DFT-PBEsol run on RbMnTe2 (space group I-4m2), -1.5% biaxial strain in the (001) plane finished: N(E) within ~0.2 eV of EF = 0.389 states/eV per atom, mean Fermi speed = 3.950 10⁵ m/s, spin polarisation of the electronic states near the Fermi level = 99.97 %, largest local magnetic moment (spin contribution) = 3.760 μB, average in-plane stress (tensile positive) = -0.215 GPa
DFT-PBEsol run on Sb4S3SeTe2, atomically thin sheet, +1.2% in-plane uniaxial strain perpendicular to the shortest lattice vector finished: lattice constant a = 4.004 Å, lattice parameter b = 7.023 Å, average nearest-neighbour interatomic distance = 2.767 Å, height difference Δz between the highest and lowest atoms = 6.917 Å, shortest S nearest-neighbour distance = 2.639 Å, maximum first-shell bond length around sulfur = 2.982 Å
DFT-r2SCAN run on lithium manganese nickel oxide (Li3MnNi4O8) (space group C2/m, #12) finished: largest local magnetic moment (spin contribution) = 2.910 μB
PET-OMat-S (machine-learned potential) run on GeScSb3Te7 (space group P3m1, #156) (remark: doubtful: it includes the strain energy of another functional's geometry) finished: E_f = -0.34 eV per atom
DFT-r2SCAN run on mercury zinc sulfide (HgZnS2) (space group P2, #3) finished: CBM effective mass = 0.14 m_e
BLYP run on HfSiO4 (space group F-43m) finished: volume = 23.7 Å³ per atom; vs observed: HfSiO4 (I41/amd): volume 10.73 Å³/atom (diffraction)
DFT-PBEsol run on wurtzite beryllium telluride (space group P6_3mc, #186) finished: minimum optical phonon frequency ω_min at the Γ point (imaginary modes negative) = 65.34 cm-1
DFT (LDA) run on gallium carbide (Ga4C) (space group P-43m, #215), external pressure of 2 GPa finished: N(E) within ~0.2 eV of EF = 0.316 states/eV per atom
PBE+D3(BJ) run on V2S3Te (space group P3m1, #156) finished: E_f = -0.80 eV per atom
DFT-r2SCAN run on titanium tungsten germanide (TiWGe) (space group P-62m, #189), +0.5% biaxial strain parallel to (11-20) finished: perpendicular strain ε⊥ along the (11-20) normal = -0.576 %
DFT-PBEsol run on cesium lanthanum molybdenum oxide (CsLaMoO5) (space group P4/nmm, #129), external pressure of 3 GPa finished: volume = 17.2 Å³ per atom
DFT-PBE run on hafnium zirconium oxide (HfZr3O8) (space group P-4m2, #115) finished: calculated smallest direct gap = 4.142 eV
mBJ run on Mg2Pb (dimagnesium plumbide) (space group Fm-3m, #225), external pressure of 2 GPa (remark: doubtful: the gap is so narrow that the bands may be inverted) finished: CBM effective mass = 0.23 m_e; vs observed: Mg2Pb (Fm-3m) at ambient pressure: electron mass 0.04 m_e
SevenNet-l3i5+D3(BJ) (machine-learned potential) run on CsCl-type RbBr (space group Pm-3m), +2.25% uniaxial strain along [110], other dimensions held finished: strain-induced change in total energy = 1.467 meV atom⁻¹, stress along the uniaxial loading direction (positive for tension) = 0.579 GPa
DFT-HSE06 run on Ba2TiSnO6 (space group P4/mmm) finished: calculated smallest direct gap = 4.422 eV
SevenNet-l3i5 (machine-learned potential) run on Sn2CGe (space group Cm) finished: arithmetic mean of the Voigt and Reuss shear moduli = 21.51 GPa, Young's modulus (Voigt–Reuss–Hill average) = 58.64 GPa
PET-OMat-S+D3(BJ) (machine-learned potential) run on calcium copper oxide (CaCu2O2) (space group I4_1/amd, #141), +2% biaxial strain parallel to (001) finished: strain-induced change in total energy = 3.125 meV atom⁻¹, average in-plane stress (tensile positive) = 1.883 GPa
DFT-PBEsol run on LaCuSTe (space group P2_1/c, #14), +1.5% biaxial strain parallel to (010) finished: hole eff. mass (directional harmonic avg.) = 0.307 m_e, strain-induced change in total energy = 3.530 meV atom⁻¹, average in-plane stress (tensile positive) = 1.708 GPa
DFT-PBE run on lead zinc sulfide (PbZn3S4) (space group R3m, #160) finished: ρ = 4.738 g/cm3, average nearest-neighbour interatomic distance = 2.419 Å, lattice constant a = 3.915 Å, c lattice constant = 42.11 Å, mean bond length between the Zn site and its 4 nearest neighbours = 2.379 Å
SevenNet-0 (machine-learned potential) run on platinum palladium silicide (PtPdSi) (space group F-43m, #216) finished: arithmetic mean of the Voigt and Reuss shear moduli = 40.47 GPa, Young's modulus (Voigt–Reuss–Hill average) = 112.9 GPa, c11 = 228.3 GPa, c12 = 155.2 GPa, c44 = 43.32 GPa, νH = 0.395
DFT (LDA) run on Cd3In2GeO8 (space group Cm, #8) finished: E_f = -1.54 eV per atom
PBE0 run on copper gallium aluminum oxide (Cu2GaAlO4) (space group P-3m1, #164), (0001) biaxial strain, ε∥ = +3%, ε⊥ = 0 finished: calculated smallest direct gap = 4.527 eV
DFT-PBEsol run on CaH12O6Br2 (space group P321, #150), +1% [0001] uniaxial strain, lateral dimensions fixed (remark: doubtful) finished: hole eff. mass (directional harmonic avg.) = 1.327 m_e
DFT (LDA) run on cubic Laves phase NaAu2 finished: minimum optical phonon frequency ω_min at the Γ point (imaginary modes negative) = 58.30 cm-1
PBE+D3(BJ) run on W3ReS2Se6 (space group P3m1) finished: volume = 19.0 Å³ per atom
DFT-r2SCAN run on Ga3As2Sb (space group P3m1, #156) finished: calculated band gap = 0.00 eV
DFT-PBEsol run on intermetallic Ir3Co (space group Cmmm, #65), (001) biaxial strain, ε∥ = +2.25%, ε⊥ = 0 finished: net spin moment = 0.00 μ_B/atom
DFT-PBE run on Li2Ag2Sn2Sb3As (space group Fmm2, #42), (100) biaxial strain, ε∥ = -2.4%, ε⊥ = 0 finished: average nearest-neighbour interatomic distance = 2.678 Å, shortest Li nearest-neighbour distance = 2.722 Å, maximum first-shell bond length around lithium = 3.336 Å
LDA+SOC run on TaWAs2 (space group Pmm2), -1.2% biaxial strain in the (100) plane finished: N(E) within ~0.2 eV of EF = 0.406 states/eV per atom, mean Fermi speed = 4.021 10⁵ m/s
DFT-PBEsol run on lutetium lanthanum scandium silicide (LuLa4Sc3Si4) (space group C2/m, #12) finished: lattice constant a = 6.097 Å, lattice parameter b = 15.95 Å, c lattice constant = 6.099 Å, ρ = 5.477 g/cm3, average nearest-neighbour interatomic distance = 2.968 Å, β (conventional cell) = 90.61 °
HSE06@PBE run on Hf2Sn2SeS7 (space group P1, #1), +0.5% biaxial strain parallel to (001) (remark: doubtful: the step to a band edge, which was taken from another method's bands, may not hold here) finished: calculated band gap = 0.56 eV
AM05 run on NaCl-type stannous selenide finished: aggregate compressional wave velocity VP = 3.958 km/s, polycrystalline transverse sound velocity = 2.277 km/s, θD from elastic constants = 252.9 K; vs observed: SnSe (Pnma): transverse speed of sound 1250 m/s (ultrasonic pulse echo); SnSe (phase not stated): Debye temperature 210 K (80 K); SnSe (α, Pnma): longitudinal speed of sound 2717 m/s